Computed values

crystal, space group, case, experiment, functional, remark, volume [Å³ per atom]
Sb2S2Te, No. 139, -, -, PET-OMAD-S (machine-learned potential), -, 24.6
Pb2SiC, No. 160, external pressure of 1.5 GPa, -, HISS, -, 20.8
Mg4Zn4S7Se, P3m1, -1.5% biaxial strain in the (10-10) plane, -, MACE-MPA-0 (machine-learned potential), -, 21.8
HfRh2Cu, No. 123, -, -, mBEEF, -, 14.3
laitakarite (Bi4Se3), -, -, volume 30.08 Å³/atom (diffraction), HSE06+D3(BJ), -, 28.7
SbAlPAs, No. 8, -, -, PBEsol, -, 23.5
TiS, No. 187, external pressure of 8 GPa, TiS (R-3m) at ambient pressure: volume 14.86 Å³/atom (diffraction), LDA, -, 13.4
Ce2MoO6, No. 121, -, -, PBEsol, -, 15.1
TiTaNbN3, No. 156, external pressure of 3 GPa, -, r2SCAN, -, 10.2
In5GaTe8, No. 82, external pressure of 2 GPa, -, r2SCAN, -, 31.2
Al2Se3, No. 33, under uniaxial strain of +0.8% in the [100] direction, unstrained Al2Se3 (Cc): volume 24.63 Å³/atom (diffraction), r2SCAN, -, 22.1
LaYFe2CSi2, No. 8, under uniaxial strain of +1.2% in the [010] direction, -, HSE03, -, 16.3
Pd4Co4Si3Ge, No. 107, -, -, PET-OMat-S (machine-learned potential), -, 13.1
Rb2CoF4, No. 139, -, -, PET-OMat-S (machine-learned potential), -, 17.6
Cu9In2Ge, P4/mmm, -1% biaxial strain in the (110) plane, -, r2SCAN+SOC, -, 13.2
C28H14S2, No. 2, -, "volume 10.58 Å³/atom (297 K, diffraction)", r2SCAN+D3(BJ), doubtful: the cell isn't fully relaxed, 10.1
SrPdAl2, No. 11, -, -, PET-OMat-S (machine-learned potential), -, 22.5
NiPd5Si3, No. 119, under uniaxial strain of -1% in the [100] direction, -, HSEsol, -, 14.3
V2W4C3N3, No. 156, -, -, PBEsol, -, 9.7
In4NP2Sb, No. 156, "P3m1 ordering, 40% unlike pairs", -, MACE-MPA-0 (machine-learned potential), -, 25.7
C7H5Cl2NO2, No. 2, -, -, r2SCAN+D3(BJ), -, 11.3
Cd4HgTe2Se3, Cm, -1.5% biaxial strain in the (100) plane, -, Stillinger-Weber (force field), -, 29.6
K2UO4, No. 139, -, volume 17.62 Å³/atom (diffraction), PBEsol, -, 17.5
Ir7Al3, No. 12, -, -, r2SCAN, -, 14.0
HfZrTaTe6, R3, -, -, rev-vdW-DF2, -, 28.6
Zr2NiAu, No. 26, -, -, r2SCAN, -, 18.6
Mg3Hg2STe4, No. 160, -, -, r2SCAN, -, 32.2
CoIrSb2O8, P-1, +1.5% biaxial strain in the (010) plane, -, PBEsol, -, 11.4
MoTa2Nb4, C2/m, -, -, PBEsol, -, 17.2
CoPd2Cu4, No. 160, -, -, PBEsol, -, 12.3
Pb4Sn3S7, No. 44, under uniaxial strain of -1.5% in the [100] direction, -, HSE06, -, 25.6
BaAuAg, No. 12, -, -, r2SCAN, -, 28.9